| formula | space group | system | experiment | theory | remark | result |
|---|---|---|---|---|---|---|
| ZrPtCuAl | F-43m, No. 216 | - | - | LDA | - | formation energy per atom -0.76 eV per atom |
| Cu₂N₂C₂SO | Pm, No. 6 | - | - | rVV10 | - | lowest optical phonon frequency at Γ (imaginary shown as negative) 45.94 1/cm |
| Zr₄PdAu | I422, No. 97 | - | - | HSE06 | - | volume 20.5 Å³ per atom |
| MgBe₅S₂Te₄ | P3m1, No. 156 | under uniaxial strain of +3% in the [0001] direction | - | TPSSh | - | calculated band-gap energy 1.20 eV |
| In₂Sb₂TeSe₅ | Pm, No. 6 | - | - | BEEF-vdW | - | average electron effective mass 0.21 m₀ |
| B₃N₂As | I-4m2, No. 119 | under uniaxial strain of +2.25% in the [110] direction | - | r2SCAN | - | calculated band-gap energy 1.22 eV |
| CaMg2Pt2 | I4/mmm | - | - | r2SCAN+SOC | - | mean density of states in a window of roughly ±0.4 eV centred on EF 0.332 states/eV per atom |
| rutile VO2 | P42/mnm | - | - | PBEsol | - | mean density of states in a window of roughly ±0.2 eV centred on EF 0.502 states/eV per atom; spin polarization around the Fermi energy 82.04 %; largest local magnetic moment (spin contribution) 0.860 μB |
| V₂PdN | R3m, No. 160 | - | - | r2SCAN | - | mean density of states in a window of roughly ±0.2 eV centred on EF 0.647 states/eV per atom; average Fermi velocity 3.088 10⁵ m/s; unscreened plasma energy averaged over polarisation directions 3.783 eV; basal-plane Drude plasma energy ħω_p 4.139 eV; unscreened plasma frequency along c 2.945 eV; bulk resistivity × MFP, directional mean 12.20 10⁻¹⁶ Ω m² |
| RbK₂LaCl₆ | R3, No. 146 | under uniaxial strain of +4.5% in the [0001] direction | - | PBEsol | - | strain energy 2.189 meV/atom; axial stress under uniaxial loading (tensile positive) 0.460 GPa |
| MgGa₂PbN₄ | Pmm2, No. 25 | in the MgGa₂SnN₄ lattice | - | HSE06 | - | calculated band-gap energy 1.22 eV |
| LiAlSe2 | I4/mcm | - | - | optB88-vdW | - | formation energy per atom -1.10 eV per atom |
| Ba2SnPb3O6 | P1 | - | - | LDA | doubtful: it includes the strain energy of another functional's geometry | BaSn₂O₃–BaPb₂O₃ mixing energy (C2/c endmembers as reference) -2.947 meV/atom |
| Au2PdSn | R3m | - | - | HSE06 | - | mean density of states in a window of roughly ±0.2 eV centred on EF 0.320 states/eV per atom; average Fermi velocity 10.01 10⁵ m/s |
| AlB2-type HfB₂ | P6/mmm, No. 191 | under uniaxial strain of +2% in the [1-100] direction, other dimensions fixed | - | r2SCAN | - | average nearest-neighbor distance 2.051 Å; minimum first-shell coordination distance d_min of Hf 2.519 Å; d_max from Hf to its first coordination shell 2.536 Å |
| akimotoite (MgSiO3) | R-3 | -0.75% uniaxial strain along [1-100] | - | PBEsol | - | strain energy 0.568 meV/atom; axial stress under uniaxial loading (tensile positive) -2.750 GPa |
| LiSc2TaO6 | P21/c | - | - | MACE-MPA-0 (machine-learned potential) | without LO-TO splitting | top zone-centre optical mode 749 1/cm |
| TaS₂ | R-3m, No. 166 | - | TaS2 (Fmm2): volume = 35.06 Å³/atom (diffraction) | rVV10 | - | volume 20.3 Å³ per atom |
| K₂LiAgThO₄ | Cm, No. 8 | - | - | mTASK | doubtful | reciprocal of the direction-averaged inverse hole effective mass 4.448 m₀ |
| CdZn₂Se₃ | Imm2, No. 44 | - | - | HSE06 | - | calculated min. direct gap 1.978 eV |
| RbSnTe₂F | P2₁/m, No. 11 | - | - | WC | doubtful: it includes the strain energy of another functional's geometry | formation energy per atom -1.14 eV per atom |
| BeCdSi2As4 | I-4 | -2.25% uniaxial strain along [001] | - | HSE06 | - | average transverse strain 0.742 % |
| SnGe₂Pb₂ | Cm, No. 8 | - | - | LDA | - | mean density of states in a window of roughly ±0.2 eV centred on EF 0.107 states/eV per atom |
| HfWGa | Imma, No. 74 | - | - | WC | - | mean density of states in a window of roughly ±0.2 eV centred on EF 0.655 states/eV per atom |
| Zn5S2SeTe2 | R3m | - | - | HSE06 | - | calculated band-gap energy 1.28 eV |
| Zr₂VSi₂Ge | Cmmm, No. 65 | - | - | r2SCAN | - | crystallographic density Dx 6.036 g cm⁻³; average nearest-neighbor distance 2.622 Å; cell parameter a 3.959 Å; cell parameter along the b axis 4.640 Å; unit cell dimension c 10.85 Å; avg. NN distance at the Zr site (12 neighbors) 2.970 Å |
| Sn₂S₂SeTe | Pm, No. 6 | - | - | r2SCAN+D3(BJ) | - | Γ-point frequency of the computational cell's topmost phonon branch 301.8 1/cm |
| 3R-NbSe2 | R3m | - | volume = 21.62 Å³/atom (diffraction) | optB88-vdW | - | volume 22.8 Å³ per atom |
| LiNbO3-type MgTiO₃ | R3c, No. 161 | - | - | TPSS | - | reciprocal of the direction-averaged inverse hole effective mass 1.824 m₀ |
| Ca₂ScBiO₆ | R-3, No. 148 | - | - | MACE-MPA-0+D3(BJ) (machine-learned potential) | - | volume 13.4 Å³ per atom |
| KH₄WNS₄ | I-4, No. 82 | - | - | LDA | - | volume 18.0 Å³ per atom |
| Pb₅Se₄Te | R-3m, No. 166 | biaxially strained by +2% in the (0001) plane | - | HSE06 | without LO-TO splitting | top zone-centre optical mode 142 1/cm |